First-principles data

Task: estimate the r2SCAN result for a two-dimensional (2D) nanosheet of SnSiS2Se2 (strained +6% along both in-plane axes) (remark: doubtful).
Answer: conduction band minimum below the vacuum level 6.12 eV

Task: estimate the MACE-MPA-0 (machine-learned potential) result for CuAlTi2O6 (No. 146) (ε_biax = -1.2% in the (0001) plane).
Answer: strain energy 3.991 meV/atom and mean in-plane stress σ∥ (positive = tensile) -5.342 GPa

Task: estimate the PET-OMat-S+D3(BJ) (machine-learned potential) result for α-manganese(II) sulfate (ε_biax = +1.5% in the (100) plane).
Answer: strain energy 1.559 meV/atom and mean in-plane stress σ∥ (positive = tensile) 1.362 GPa

Task: estimate the rev-vdW-DF2 result for PtSnWS6 (No. 156).
Answer: volumetric mass density 6.388 g/cc, average nearest-neighbour interatomic distance 2.468 Å, a-axis length 3.507 Å, lattice parameter c 16.84 Å and mean distance d_avg of the 6 nearest atoms from the W site 2.471 Å

Q: What does LDA give for TiWN2 (No. 187)?
A: The density of electronic states g(E) within roughly 0.2 eV on either side of the Fermi level is 0.236 states/eV per atom and the mean Fermi velocity ⟨vF⟩ is 2.355 10⁵ m/s.

Task: estimate the PET-OMAD-S (machine-learned potential) result for Cd2HgZnS4 (No. 156) (+1.6% biaxial strain in (0001), no Poisson relaxation).
Answer: strain energy 5.010 meV/atom and mean in-plane stress σ∥ (positive = tensile) 2.043 GPa

Q: What does r2SCAN give for Mg2ScPO2 (No. 139)?
A: The ΔHf is -2.41 eV atom⁻¹.

Task: estimate the PBEsol result for InPGe (No. 194) (at the lattice parameters of InBGe).
Answer: density of electronic states g(E) within roughly 0.2 eV on either side of the Fermi level 0.427 states/eV per atom

Task: estimate the rev-vdW-DF2 result for GaIn2BN4 (Pmm2).
Answer: volumetric mass density 5.003 g/cc, average nearest-neighbour interatomic distance 1.753 Å, a-axis length 3.127 Å, lattice parameter b 6.686 Å, lattice parameter c 5.814 Å and mean distance d_avg of the 3 nearest atoms from the In site 2.061 Å

Task: estimate the LDA result for BaHfN2 (No. 160) (ε_biax = +1.2% in the (0001) plane).
Answer: calculated lowest direct band-gap energy E_dir 2.258 eV
Measurements on unstrained BaHfN2 (P4/nmm) find a smallest direct gap of 2.18 eV (298 K, diffuse reflectance).

Q: What does r2SCAN give for Ga7Te10 (No. 155) (P = 8 GPa)?
A: The directional harmonic mean hole mass ⟨1/mh*⟩⁻¹ is 1.102 mₑ.

Task: estimate the PBE result for LuFeC2 (No. 38).
Answer: density of electronic states g(E) within roughly 0.2 eV on either side of the Fermi level 0.528 states/eV per atom, mean Fermi velocity ⟨vF⟩ 2.251 10⁵ m/s, spin polarisation of the electronic states near the Fermi level -29.03 %, largest on-site spin moment 1.088 Bohr magnetons, direction-averaged ωp 2.823 eV and ρ0λ averaged over transport directions 17.87 10⁻¹⁶ Ω m²

Q: What does PET-MAD-S 1.6 (machine-learned potential) give for thortveitite-type cadmium pyrovanadate (ε_biax = -2.4% in the (001) plane)?
A: The atomic volume is 13.8 Å^3/atom.
In experiments on unstrained Cd2V2O7 (P-1), the volume is 12.79 Å³/atom (296 K, diffraction).

Q: What does PET-OMat-S (machine-learned potential) give for FeCoGeSi (No. 4)?
A: The bulk modulus B is 177 GPa.

Task: estimate the PBE result for CoCuSi4 (No. 166) (+4.5% biaxial strain in (0001), no Poisson relaxation).
Answer: density of electronic states g(E) within roughly 0.2 eV on either side of the Fermi level 0.331 states/eV per atom, strain energy 50.51 meV/atom and mean in-plane stress σ∥ (positive = tensile) 11.45 GPa

Task: estimate the SevenNet-l3i5 (machine-learned potential) result for AuAg3In (No. 160) (ε_biax = +0.75% in the (0001) plane).
Answer: atomic volume 19.3 Å^3/atom